DFT results

Measurements on SnBaO3 (Pm-3m) find a bulk modulus of 145.87 GPa (cubic, ceramic, 298 K, about 95% dense, derived from measured E and G). DFT (PBEsol) predicts that perovskite SnBaO₃ has a bulk modulus of 152 GPa. In experiments on bulk LiO (P63/mmc), the optical gap is 3.0 eV (powder, 295 K, UV/Vis diffuse reflectance). HISS predicts that the (001) surface of LiO (Pnma) (6.2 Å film) has a calculated smallest direct gap of 4.801 eV. r2SCAN meta-GGA gives ordered AlP₀.₆Sb₀.₄ (Imm2, #44) a mean electron effective mass of 0.34 m_e. HSE06 hybrid DFT predicts that Ga₄Al₂P₅As (P1, #1) has a density of 3.736 g/cm³, a mean distance to the nearest neighbour of 2.373 Å, a lattice constant a of 5.505 Å, a lattice constant b of 6.739 Å, a lattice constant c of 7.783 Å and a mean distance from Ga to its 4 nearest neighbours of 2.382 Å. PET-MAD-S 1.6 (machine-learned potential) gives Cs₂N₃Br (P4/mbm, #127) a volume of 27.7 Å³/atom. DFT (PBEsol) gives the (100) surface of EuIr2Si2 (I4/mmm) (4.1 Å film) a net magnetic moment of 1.36 μB/atom. r2SCAN meta-GGA predicts that a ruthenium dopant on a beryllium site in α-BeO (with 12.5% ruthenium) has a lattice constant a of 2.733 Å, a lattice constant c of 4.690 Å, a mean distance from the doped site to its 4 nearest neighbours of 2.047 Å and a change in volume per atom of 9.365 %. HSE06 hybrid DFT predicts that a cadmium dopant on a bismuth site in BiCu₂LaO₂Se₂ (P4mm, #99) (sublattice concentration 1/4) (remark: doubtful: it includes the strain energy of another functional's geometry) has a substitution energy of 0.77 eV.